First-principles data

We ran Stillinger-Weber (force field) on cubic zinc telluride and found that its volume is 28.4 Å³ per atom. Measurements on ZnTe (F-43m) find a volume of 28.22 Å³/atom (diffraction).

We ran GFN1-xTB (tight binding) on γ-copper(I) bromide (No. 216) (+2% biaxial strain in the (111) plane, other dimensions held) (remark: doubtful) and found that its hole mass (harmonic mean over directions) is 2.353 m_e. When unstrained CuBr (F-43m) is measured, the hole mass is 1.4 m_e.

We ran r2SCAN on SnSi3Ge4 (Cm) and found that its shortest distance from Ge to its first shell of neighbours is 2.407 Å and its longest distance from Ge to its first shell of neighbours is 2.596 Å.

We ran PBE on Al2RhRu3Ti2 (No. 123) (+1% biaxial strain in the (001) plane) and found that its volume is 14.4 Å³ per atom.

We ran rev-vdW-DF2 on Co2I2OSe (No. 25) and found that its volume is 20.5 Å³ per atom.

When SnSe (tin selenide) (No. 63) is calculated with optB88-vdW, the mean electron mass is 0.22 electron masses.

We ran PBEsol on CoPt4Ni3 (P4mm) and found that its volume is 12.9 Å³ per atom.

When ordered W0.5Mo0.5O3 (No. 11) (+1% biaxial strain in the (001) plane) is calculated with rev-vdW-DF2, the volume is 12.8 Å³ per atom.

When ordered Hf0.5Zr0.25Ti0.25O2 (No. 25) (at 3 GPa) is calculated with PBEsol, the volume is 10.5 Å³ per atom.

When CrVO4 (Imma) is calculated with rSCAN, the largest spin moment on one atom is 2.822 μB. In experiments on CrVO4 (Cmcm), the ordered moment is 2.1 μB (powder, for Cr, 4.2 K, low-resolution neutron diffraction).

When tetragonal PbTiO3 (P4mm) (-1.2% biaxial strain in the (001) plane) is calculated with TPSS, the energy relative to the unstrained cell is 2.693 meV/atom and the mean in-plane stress, positive in tension is -2.672 GPa.

We ran HSE06@PBE on ordered Mg0.5Zn0.5O (No. 115) (+2.4% biaxial strain in the (100) plane) and found that its computed band gap is 3.37 eV. In experiments on Mg0.5Zn0.5O (alloy), the band gap is 4.5 eV (film, metastable solid solution).

When BeZnS2 (R3m) (+3% biaxial strain in the (0001) plane, other dimensions held) is calculated with LDA (remark: doubtful), the mean electron mass is 0.22 electron masses.

We ran LDA on LiSbSe2 (No. 8) (-1.5% biaxial strain in the (001) plane) and found that its lattice constant a is 5.532 Å, its lattice constant b is 5.530 Å, its lattice constant c is 5.703 Å, its density is 5.456 g/cm³, its mean distance to the nearest neighbour is 2.612 Å and its shortest distance from Sb to its first shell of neighbours is 2.534 Å.

When AgCo (No. 194) (no spin) is calculated with PBE (remark: doubtful), the density of states within about 0.4 eV of the Fermi level is 2.035 states/eV per atom.

We ran PBEsol on N2Sr2Zn (No. 139) (-1% biaxial strain in the (100) plane) (remark: doubtful) and found that its static permittivity is 17.1.

We ran PET-OMat-S+D3(BJ) (machine-learned potential) on ordered Sc0.5In0.5N (No. 166) (-1.6% biaxial strain in the (0001) plane) and found that its volume is 11.7 Å³ per atom.

When ordered Hg0.5Zn0.5Se0.5Te0.5 (No. 160) (-1% biaxial strain in the (10-10) plane) is calculated with SevenNet-l3i5 (machine-learned potential), the energy relative to the unstrained cell is 1.117 meV/atom and the mean in-plane stress, positive in tension is -0.591 GPa.

When ordered Cd0.2Hg0.4Zn0.4Te (No. 44) (+2.25% uniaxial strain along [100]) is calculated with PBE, the volume is 34.0 Å³ per atom.

We ran PBE on LuNi5 (P6/mmm) (+1.12% shear strain between [0001] and [11-20]) and found that its mean distance to the nearest neighbour is 2.476 Å, its shortest distance from Ni to its first shell of neighbours is 2.411 Å and its longest distance from Ni to its first shell of neighbours is 2.433 Å.

When Ba2ZrTiO6 (Fm-3m) (at 10 GPa) is calculated with PBE (remark: doubtful), the lowest optical phonon at the zone centre (negative if imaginary) is 108.1 cm⁻¹.

We ran PBE on Mn2Os4Ta9 (No. 35) and found that its volume is 16.3 Å³ per atom.

When Nb3Pb (Pm-3m) is calculated with r2SCAN (remark: doubtful: the k-mesh, or the interpolation on it, may be too coarse), the density of states within about 0.2 eV of the Fermi level is 0.931 states/eV per atom and the mean Fermi velocity is 3.292 10⁵ m/s.

When Co3ZnSi5 (P3m1) (+3.6% biaxial strain in the (0001) plane) is calculated with GFN1-xTB (tight binding), the energy relative to the unstrained cell is 23.31 meV/atom and the mean in-plane stress, positive in tension is 6.676 GPa.

We ran PBEsol+D3(BJ) on Zn5Ga (P-6m2) (-1.5% uniaxial strain along [1-100]) (remark: doubtful: the k-mesh, or the interpolation on it, may be too coarse) and found that its density of states within about 0.2 eV of the Fermi level is 0.261 states/eV per atom.

We ran LDA on BaPbZr2O6 (Pmm2) (+3% uniaxial strain along [001]) and found that its energy relative to the unstrained cell is 5.743 meV/atom.

When TiO2 (titanium dioxide) (No. 137) (on the lattice of HfO2) is calculated with PBE (remark: without LO-TO splitting), the top optical phonon is 563 cm⁻¹. Measurements on unstrained TiO2 (rutile, P42/mnm) find a highest zone-centre phonon of 826 cm⁻¹ (Raman-active B2g mode).

When GeSiO4 (Cmmm) (+3% biaxial strain in the (001) plane) is calculated with PBEsol (remark: without LO-TO splitting), the top optical phonon is 819 cm⁻¹.

When ZnSnO3 (zinc metastannate) (No. 155) is calculated with rigid-ion Morse (force field), the elastic constant C44 is 74.63 GPa, the Poisson's ratio (Hill average) is 0.296, the longitudinal speed of sound in a polycrystal is 6.143 km/s, the transverse speed of sound in a polycrystal is 3.308 km/s and the elastic Debye temperature is 492.2 K.

We ran PBEsol on CN3Ti8 (No. 10) and found that its energy of formation is -1.29 eV per atom.

We ran HSE06@PBE on Al2LaO6Y (No. 164) and found that its computed smallest direct gap is 5.287 eV.

We ran PBE on Br4CHg4 (No. 139) and found that its density is 8.921 g/cm³, its mean distance to the nearest neighbour is 2.729 Å, its lattice constant a is 5.060 Å, its lattice constant c is 16.49 Å and its mean distance from the Hg site to its first shell of neighbours is 2.488 Å.